First-principles data

[HSE06] pyrite-type iron ditelluride (0 0 1) surface (space group Pa-3, cubic), 6.2 Å thick film: computed band gap = 1.78 eV; vs lab value: bulk FeTe2 (Pnnm): band gap 0.35 eV (electrical transport)
[GW (G₀W₀@HSE06)] Cs2HfCl5I (space group I4mm, tetragonal): computed band gap = 5.95 eV
[evGW@r²SCAN] KInAu2I4 (space group I222, orthorhombic) (remark: doubtful: the step to a band edge, which was taken from another method's bands, may not hold here): computed band gap = 4.08 eV
[HISS] IrCo3Te8 (space group C2/m): computed band gap = 0.00 eV
[HSE06] Ca3SnGe5P6 (space group Cm): computed band gap = 0.00 eV
[r²SCAN+SOC] LuIrAl (10-10) surface (space group P-62m, hexagonal), 17.9 Å thick film: computed band gap = 0.00 eV
[r²SCAN] Au3Ag2In4 (11-20) surface (space group P3m1, trigonal), 9.0 Å thick film: computed band gap = 0.00 eV
[HSE06] Ru4Ni3, (100) thin film, around 8 Å thick, {221} surface in the parent cubic setting: computed band gap = 0.00 eV
[HISS] U2Ni2Sn (space group P4/mbm, tetragonal): computed band gap = 0.00 eV; vs lab value: band gap 0 eV (a metal, no gap)
[HSEsol] CsZnInCl6 (space group P312), (11-20) surface, 12.9 Å film: computed band gap = 4.86 eV
[HISS] V3W5 (space group P4/mmm, tetragonal): computed band gap = 0.00 eV
[HSE06] BeHgZn2S4 (11-20) surface (space group R3m, rhombohedral), 3.8 Å thick film: computed band gap = 3.58 eV